Computed values

1. Ti3SiCN (P-3m1, trigonal), neutral N vacancy, simulation box of 48 atoms: r2SCAN+rVV10 density of states within about 0.4 eV of the Fermi level 0.354 states/eV per atom
2. gadolinium aluminate perovskite(1 0 0) surface, film 5.3 angstroms in thickness: HSE06 calculated band gap 4.5 eV; vs measured: bulk GdAlO3 (Pnma): optical gap 7.08 eV (host exciton energy)